Calculated properties

r2SCAN gives Ni3Ga2Al [P-6m2] a bulk modulus B of 146 GPa.
r2SCAN predicts that GdZr7O15F [P1] has a bulk modulus B of 190 GPa.
r2SCAN gives cubic Nb2N3 [Ia-3] a bulk modulus B of 262 GPa. Measurements on Nb2N3 (Pnma) find a bulk modulus of 300 GPa (compression in a diamond anvil cell).
r2SCAN gives GdAg9Au17 [Cm] a bulk modulus B of 128 GPa.
r2SCAN predicts that spinel Sn3N4 has a bulk modulus B of 187 GPa. When Sn3N4 (Fd-3m) is measured, the bulk modulus is 158 GPa (powder, high-pressure X-ray diffraction in argon).
r2SCAN predicts that rhombohedral Li2Ca2MgSn2Te6 [R3m] has a bulk modulus B of 33 GPa.
r2SCAN predicts that trigonal SrBPO5 [P3_121] has a bulk modulus B of 98 GPa.
r2SCAN predicts that monoclinic V5S8 [C2/m] has a bulk modulus B of 55 GPa.